Computed values

r2SCAN+rVV10 gives FeGa2Ge (P42nm) a volume per atom of 15.3 A^3/atom. r2SCAN+U gives AgVO4 (P-1) a volume per atom of 11.5 A^3/atom. r2SCAN gives α′-Ag3In a volume per atom of 18.3 A^3/atom. Measurements on it find a volume of 17.79 Å³/atom (diffraction). r2SCAN predicts that Ti9Si12Se2S (I-4m2) has a volume per atom of 15.0 A^3/atom. r2SCAN+rVV10 gives Sb4As2Te2Se (P-3m1) a volume per atom of 28.8 A^3/atom. r2SCAN+U predicts that Na2Cu(SO4)2 (No. 12) has a volume per atom of 13.0 A^3/atom. HSE06 gives Rb5Ti4O6F9 (No. 12) a volume per atom of 14.8 A^3/atom. r2SCAN gives Sc6Ta3C8Br (No. 162) a volume per atom of 12.7 A^3/atom. HSE06 predicts that CaYAlO4 (No. 36) has a volume per atom of 11.2 A^3/atom. r2SCAN predicts that RhPb (No. 191) has a volume per atom of 21.0 A^3/atom. When it is measured, the volume is 20.61 Å³/atom (diffraction). r2SCAN+rVV10 predicts that Ag2HgSnTe2S2 (C2) has a volume per atom of 28.2 A^3/atom. r2SCAN predicts that CsHf10CoZn3Bi4 (No. 99) has a volume per atom of 24.6 A^3/atom. r2SCAN predicts that Be3VN3 (P-6m2) has a volume per atom of 7.2 A^3/atom. r2SCAN gives NaSn2F9 (P-3c1) a volume per atom of 14.5 A^3/atom. r2SCAN+rVV10 predicts that LiZn8GaSe2S8 (No. 10) has a volume per atom of 20.1 A^3/atom. r2SCAN gives Y2Zn2S5 (No. 115) a volume per atom of 21.1 A^3/atom. r2SCAN gives Tm2RhGe2 (No. 12) a volume per atom of 19.7 A^3/atom. r2SCAN predicts that RbAlTaO3F3 (No. 46) has a volume per atom of 14.4 A^3/atom. HSEsol gives ZnGeO3 (No. 15) a volume per atom of 10.9 A^3/atom. HSE06 predicts that CuHgBe2InTe5 (No. 20) has a volume per atom of 27.8 A^3/atom. r2SCAN predicts that Li2HgGaAlS5 (No. 5) has a volume per atom of 21.0 A^3/atom. HSE06+D3 gives Tl2Bi4PtO8 (No. 2) a volume per atom of 17.7 A^3/atom. r2SCAN+rVV10 predicts that Cu2BeSnSe4 (I-4) has a volume per atom of 21.3 A^3/atom. r2SCAN predicts that HfTaPb (P4/nmm) has a volume per atom of 23.7 A^3/atom.